Sc3As2 in Pnma by HSE06 → computed band-gap energy 0.00 eV
Sc$_{4}$RhPt$_{2}$Zn in R-3m, #166 by HSE06 → computed band-gap energy 0.00 eV
BaSnS$_{3}$ in Pnma, #62, (0 0 1) surface plane, 21.8 Å thick film by LDA → computed band-gap energy 0.82 eV
SnHg3Se4 in I-42m by LDA (remark: doubtful: the gap is so narrow that the bands may be crossed or inverted) → computed band-gap energy 0.07 eV
Na$_{2}$CdTiO$_{4}$ in I-4, #82, (1 0 0) surface plane, 10.2 Å thick film by r²SCAN+D3(BJ)-ATM → computed band-gap energy 2.87 eV
Mo$_{4}$GaGeC$_{2}$ in P-6m2, #187, (11-20) surface plane, 4.6 Å thick film by HISS → computed band-gap energy 0.00 eV
K2PdCd2Cl8 in C2/m by GW (G0W0 from r²SCAN) → computed band-gap energy 4.32 eV
V$_{2}$CoNi$_{2}$Si$_{4}$ in I4mm, #107, (1 0 0) surface plane, 7.5 Å thick film by PBEsol → computed band-gap energy 0.00 eV
Pt5Cu7 in Cmmm by HSE06 → computed band-gap energy 0.00 eV
ordered GaP$_{0.5}$As$_{0.5}$ in Pmc2$_{1}$, #26 by HSE03 → computed band-gap energy 1.57 eV [expt.: GaP0.5As0.5 (alloy, F-43m): band gap 2.0 eV (300 K)]
PdNi$_{4}$Cu$_{4}$ in I4/mmm, #139, (1 1 0) surface plane, 10.7 Å thick film by LDA → computed band-gap energy 0.00 eV
Ni$_{7}$Si$_{3}$ in C2/m, #12, (1 0 0) surface plane, 17.9 Å thick film by r2SCAN → computed band-gap energy 0.00 eV
InSb3STe5 in Cm, sheet, 2 layers by HSE06+D3 → computed band-gap energy 0.70 eV
Au3CuIn in P21/c, (001) surface, 4.2 Å film by HSE06 → computed band-gap energy 0.00 eV
Ta$_{6}$Cr$_{5}$Mn in Immm, #71, (0 0 1) surface plane, 6.5 Å thick film by HISS → computed band-gap energy 0.00 eV
CaAuIn in Pnma, #62, (1 0 0) surface plane, 14.6 Å thick film by HSE12 → computed band-gap energy 0.00 eV
CaTi$_{2}$Ir$_{2}$ in I4/mmm, #139, (1 0 0) surface plane, 4.2 Å thick film by r²SCAN+SOC → computed band-gap energy 0.00 eV
MoAg$_{3}$S$_{4}$ in Fmm2, #42 by HSE06 → computed band-gap energy 0.00 eV
Zr$_{2}$Ir$_{6}$B in Fm-3m, #225, (1 1 1) surface plane, 13.9 Å thick film by r²SCAN+SOC → computed band-gap energy 0.00 eV
Tc$_{2}$P$_{3}$, film with its surfaces parallel to the (100) planes, thickness ≈ 10 Å, As substituted for the outermost P by HSE12 → computed band-gap energy 0.00 eV
Sc2TiO5 in Cmcm, (010) surface, 10.2 Å film by r²SCAN+D3(BJ) → computed band-gap energy 3.60 eV
MoCoGe in Pnma, #62, (0 0 1) surface plane, 13.9 Å thick film by r2SCAN → computed band-gap energy 0.00 eV
AlB$_{2}$As$_{2}$Sb in P3m1, #156 by r²SCANh → computed band-gap energy 1.03 eV
Ag$_{3}$ClF$_{5}$ in Imm2, #44 by r²SCAN+D3(BJ) → computed band-gap energy 0.00 eV
Sc$_{2}$ZrTi$_{3}$Mn$_{2}$P$_{4}$ in Cm, #8 by LDA → computed band-gap energy 0.00 eV
BaRhO$_{6}$I in P312, #149, (11-20) surface plane, 7.9 Å thick film by mBEEF → computed band-gap energy 1.20 eV
La$_{4}$YGa$_{5}$ in P4/mmm, #123, (1 0 1) surface plane, 3.6 Å thick film by HSE06 → computed band-gap energy 0.00 eV
ScZr$_{2}$Rh$_{4}$Zn in R-3m, #166, (11-20) surface plane, 11.2 Å thick film by r²SCAN+SOC → computed band-gap energy 0.00 eV
RaAg2SiSe4 in I222, (010) surface, 10.9 Å film by HSE06 → computed band-gap energy 2.06 eV
GaAl$_{2}$P$_{2}$Sb in I-4m2, #119, (1 0 0) surface plane, 6.0 Å thick film by r²SCAN+SOC → computed band-gap energy 0.00 eV
Zr$_{3}$W$_{3}$N$_{4}$ in C2, #5, (1 0 0) surface plane, 11.8 Å thick film by HSE06 → computed band-gap energy 0.00 eV
Y$_{2}$SbTe in P4/mmm, #123, (1 1 0) surface plane, 12.2 Å thick film by HSE06 → computed band-gap energy 0.00 eV